Calculated properties

orthorhombic tridymite (O2Si) (C2221)
functional: PBEsol
E_f: -2.77 eV/atom
experiment: O2Si (amorphous): formation enthalpy -903.49 kJ/mol (298.15 K)

alpha-OSn (P4/nmm), nanosheet, thickness 1 layer
functional: rev-vdW-DF2
remark: doubtful: it includes the strain energy of another functional's geometry
E_f: -1.40 eV/atom

rhombohedral LaY (R3m)
functional: PBEsol
remark: doubtful: it includes the strain energy of another functional's geometry
E_f: 0.01 eV/atom

orthorhombic C3Si7 (Imm2)
functional: PBEsol
remark: doubtful: it includes the strain energy of another functional's geometry
E_f: 0.09 eV/atom

Sr2HfSnO6 (I4/m)
functional: PBE
E_f: -2.77 eV/atom

InAlS3 (Cm), sheet, 1 layer
functional: PET-OMat-S+D3(BJ) (machine-learned potential)
E_f: -0.82 eV/atom

hexagonal As2Ni6P (P-6)
functional: r2SCAN
remark: doubtful: it includes the strain energy of another functional's geometry
E_f: -0.32 eV/atom

orthorhombic GePd2Si (Pmc21)
functional: PBE
remark: doubtful: it includes the strain energy of another functional's geometry
E_f: -0.47 eV/atom

tetragonal CrHfN2W2 (P4mm)
functional: LDA
E_f: -0.90 eV/atom

Bi2S3 (C2/m)
functional: r2SCAN+D3(BJ)
E_f: -0.42 eV/atom
experiment: Bi2S3 (Pnma): formation enthalpy -143 kJ/mol

monoclinic Ga2InN6Y3 (Cm)
functional: TPSS
remark: doubtful: it includes the strain energy of another functional's geometry
E_f: -0.84 eV/atom

cubic BiK2NbO6 (Fm-3m)
functional: MACE-MPA-0 (machine-learned potential)
E_f: -1.92 eV/atom

SnPtSe4 (P2/m)
functional: optB88-vdW
remark: doubtful: it includes the strain energy of another functional's geometry
E_f: -0.37 eV/atom

Bi4S4ICl3 (Pm)
functional: r2SCAN+D3(BJ)
E_f: -0.78 eV/atom

TaMoN2 (P-3m1)
functional: PET-OMAD-S (machine-learned potential)
E_f: -0.90 eV/atom

ScTiBiAlO6 (R3)
functional: PBEsol
E_f: -2.61 eV/atom

monoclinic AlAs2Ga2InSb2 (Cm)
functional: PET-OMAD-S (machine-learned potential)
E_f: -0.18 eV/atom

triclinic Br2Cl6HfZr (P1)
functional: PW91
remark: doubtful: it includes the strain energy of another functional's geometry
E_f: -1.81 eV/atom

trigonal AlInN4Sc2 (P3m1)
functional: PET-OMAD-S+D3(BJ) (machine-learned potential)
E_f: -1.26 eV/atom

monoclinic HfS5SeZr (Pm), nanosheet, thickness 1 layer
functional: rev-vdW-DF2
remark: doubtful: it includes the strain energy of another functional's geometry
E_f: -1.30 eV/atom

Pt4Al2P3I3 (P3m1)
functional: PET-OMAD-S (machine-learned potential)
E_f: -0.35 eV/atom

cubic Cl6Cs2Hf (Fm-3m)
functional: PBE
remark: doubtful: it includes the strain energy of another functional's geometry
E_f: -2.05 eV/atom

tetragonal InS4SbTl2 (I-42m)
functional: PBE
E_f: -0.23 eV/atom

trigonal N6Nb2TaV3 (P31m)
functional: r2SCAN
remark: doubtful: it includes the strain energy of another functional's geometry
E_f: -0.98 eV/atom

SnGeSi4 (Imm2)
functional: PET-OMat-S (machine-learned potential)
E_f: 0.10 eV/atom

cubic AgAlRuTi (F-43m)
functional: PBE
E_f: -0.32 eV/atom

Ge2Sb2S5 (P-3m1), sheet, 1 layer
functional: r2SCAN+rVV10
E_f: -0.25 eV/atom

monoclinic BiSb3Se2Te4 (Cm)
functional: PBE+D3(BJ)
E_f: -0.22 eV/atom

orthorhombic GeHf2O8Sn (Immm)
functional: LDA
remark: doubtful: it includes the strain energy of another functional's geometry
E_f: -2.91 eV/atom

VWCo2Si2 (Pmc21)
functional: PET-OMat-S (machine-learned potential)
E_f: -0.51 eV/atom

orthorhombic NbSi6Ta2 (C222)
functional: PBE
E_f: -0.51 eV/atom

hexagonal Co6MoW (P-6m2)
functional: LDA
remark: doubtful: it includes the strain energy of another functional's geometry
E_f: -0.16 eV/atom